Computed values

Calculations on Sc8ZrN6 (R-3) with r²SCAN yield a volume of 14.2 Å³ per atom.

With r²SCAN, we obtain for Al2Pd2Pt3 (C2/m, monoclinic) a volume of 14.9 Å³ per atom.

With r²SCAN+rVV10, we obtain for C14H24N6Rb2 (P-1, triclinic) a volume of 8.8 Å³ per atom. Experimentally, it has a volume of 9.30 Å³/atom (150 K, diffraction).

With r²SCAN, we obtain for Al3C3Ti2W4 (C2/c, monoclinic) a volume of 13.2 Å³ per atom.

With r²SCAN, we obtain for BaCaCu2Ga2 (P-3m1, trigonal) a volume of 23.2 Å³ per atom.

Calculations on BaCe4S8 (C2/m, monoclinic) with r²SCAN+rVV10 yield a volume of 33.0 Å³ per atom.

Calculations on AuLa3S6 (P-1, triclinic) with r²SCAN+rVV10 yield a volume of 25.6 Å³ per atom.

Calculations on CeH4Ni (P21/m, monoclinic) with r²SCAN yield a volume of 9.3 Å³ per atom.

Calculations on Cu2GePd (Fmmm, orthorhombic) with r²SCAN yield a volume of 13.3 Å³ per atom.

With r²SCAN+rVV10, we obtain for TaHI6 (P-1) a volume of 35.1 Å³ per atom.

With r²SCAN, we obtain for BaF7Ta (P21/m, monoclinic) a volume of 14.6 Å³ per atom.

With r²SCAN+rVV10, we obtain for AsTe6Ti2 (C2/m, monoclinic) a volume of 28.7 Å³ per atom.

With r²SCAN+rVV10, we obtain for NpRb3Sb3Se8 (R-3m, rhombohedral) a volume of 32.3 Å³ per atom.

Calculations on Mg5Ni4Y9 (P4/mmm, tetragonal) with r²SCAN yield a volume of 24.2 Å³ per atom.

Calculations on AlAu3Y4 (Pmm2, orthorhombic) with r²SCAN yield a volume of 24.1 Å³ per atom.

Calculations on O6Se2V (P21/c, monoclinic) with r²SCAN+U yield a volume of 15.0 Å³ per atom.

Calculations on BaCl4Cs2 (Pbam, orthorhombic) with r²SCAN+rVV10 yield a volume of 39.1 Å³ per atom.

Calculations on Cu2Sn3 (R-3c) with r²SCAN yield a volume of 21.0 Å³ per atom.

Calculations on Cs3Ce3ThTe8 (R-3m) with r²SCAN+rVV10 yield a volume of 44.4 Å³ per atom.

With r²SCAN+U, we obtain for Cl8LiNa4V (Cmmm, orthorhombic) a volume of 23.9 Å³ per atom.

Calculations on CaGa6Te10 (C2, monoclinic) with r²SCAN+rVV10 yield a volume of 31.9 Å³ per atom.

Calculations on CoFeRhS4 (P4122, tetragonal) with r²SCAN yield a volume of 17.0 Å³ per atom.

With r²SCAN, we obtain for Al5Pd (I4/mcm, tetragonal) a volume of 16.8 Å³ per atom.

Calculations on Ag2Cl13 (P-1, triclinic) with r²SCAN+rVV10 yield a volume of 26.2 Å³ per atom.